DFT results

formula & space group & case & expt. & theory & result \\
\hline
HgGaAlS3Se & P1 & Tl substituting for Hg, 1 in 5 & - & r2SCAN+rVV10 & net spin magnetic moment per cell 0.999 μB; largest local spin magnetic moment μ_spin 0.205 μB \\
hexagonal Lu₃Au₅ & P6̄2m & - & - & OFR2 & density of electronic states g(E) within roughly 0.4 eV on either side of the Fermi level 0.513 states/eV per atom \\
tetragonal In₃AsSb₂ & P4̄m2 & substitutional Si on the In site (site 3 of 4), 1 in 12 & - & r2SCAN meta-GGA & unit cell dimension a 4.538 Å; c-axis length 18.87 Å; mean distance between the dopant and its 4 nearest neighbours 2.533 Å; per-atom volume change ΔV/V0 -1.693 % \\
monoclinic Sr₂CoZnO₂Se₂ & Cm & - & - & r2SCAN+rVV10 & largest local spin magnetic moment μ_spin 2.266 μB \\
monoclinic Zr₂InS₄ & P2/m & - & - & r2SCAN meta-GGA & density of electronic states g(E) within roughly 0.4 eV on either side of the Fermi level 0.344 states/eV per atom \\
monoclinic Cd₄HgS₃Te₂ & Cm & (0 1 0)-oriented surface, 6.5 Å film & - & HSE06 hybrid DFT & calculated band gap 2.27 eV \\
germanium disulphide-II & - & - & GeS2 (P21/c): formation enthalpy = -125 kJ/mol (at 298 K, by fluorine bomb calorimetry) & r2SCAN meta-GGA & ΔHf -0.41 eV atom⁻¹ \\
orthorhombic YNiAlGa & Cmc2₁ & - & - & r2SCAN meta-GGA & mass per unit volume 5.821 g/cm^3; avg. NN distance rNN 2.545 Å; unit cell dimension a 4.025 Å; unit cell dimension b 10.27 Å; c-axis length 6.740 Å; mean interatomic distance between gallium and its 4 nearest neighbouring atoms 2.514 Å \\